First-principles data

## hexagonal YNi₂Ga (space group P6₃/mmc)
r²SCAN results
theoretical energy band gap: 0.00 eV

## monoclinic Ca₃AcTi₄O₁₂ (space group Pm)
HSE06 results
theoretical energy band gap: 0.00 eV

## cubic Sr₈N₄S (space group F4̄3m)
r²SCAN+rVV10 results
theoretical energy band gap: 0.80 eV

## monoclinic Ge(NH₂)₂F₂ (space group C2/m)
HSE06 results
theoretical energy band gap: 5.75 eV

## trigonal Ni₂InSe₃ (space group P3̄m1)
HSE06 results
theoretical energy band gap: 0.00 eV

## monoclinic CsMnSe₂ (space group C2/c)
HSE06 results
theoretical energy band gap: 1.09 eV

## orthorhombic Sc₃Hf (space group Pmm2)
r²SCAN results
theoretical energy band gap: 0.00 eV

## Y2MgSn (space group P4/mmm)
r²SCAN results
theoretical energy band gap: 0.00 eV

## K2UO2Se2 (space group C2/m)
HSE06 results
theoretical energy band gap: 2.24 eV

## monoclinic MnSb₄S₇ (space group C2/m)
HSE06 results
theoretical energy band gap: 1.16 eV

## orthorhombic Tl₂CuICl₃ (space group Immm)
HSE06 results
theoretical energy band gap: 0.00 eV

## orthorhombic Fr₂Pt₃Te₄ (space group Fmmm)
HSE06 results
theoretical energy band gap: 1.68 eV

## monoclinic Sn₅Te₆ (space group C2/m)
r²SCAN+rVV10 results
theoretical energy band gap: 0.00 eV

## Zn2Si2As3P (space group C2)
GW (G₀W₀@r²SCAN) results
theoretical energy band gap: 1.95 eV

## Nb3O5 (space group Cc)
HSE06 results
theoretical energy band gap: 0.74 eV

## monoclinic C₂H₈BrN (space group C2/c)
HSE06 results
theoretical energy band gap: 6.11 eV

## monoclinic K₂Pa₂NpSe₆ (space group C2/m)
r²SCAN+rVV10 results
theoretical energy band gap: 0.18 eV

## MgFe4(PO4)4 (space group Pm)
HSE06 results
theoretical energy band gap: 1.18 eV

## monoclinic CoP₂O₆ (space group C2/c)
HSE06 results
theoretical energy band gap: 4.91 eV

## monoclinic FeTaSe₃ (space group P2₁/m)
HSE06 results
theoretical energy band gap: 0.00 eV

## triclinic RbHg₂O₂ (space group P1̄)
HSE06 results
theoretical energy band gap: 2.55 eV

## cubic Pb₃P₂S₈ (space group P2₁3)
HSE06 results
theoretical energy band gap: 3.00 eV
lab value: band gap = 2.4 eV (cubic acentric Pb3P2S8, powder, 300 K, UV-Vis diffuse reflectance)

## tetragonal Mg₃₀MnCrO₃₂ (space group P4/mmm)
HSE06 results
theoretical energy band gap: 2.72 eV

## ScRu6Ge6 (space group P6/mmm)
r²SCAN results
theoretical energy band gap: 0.00 eV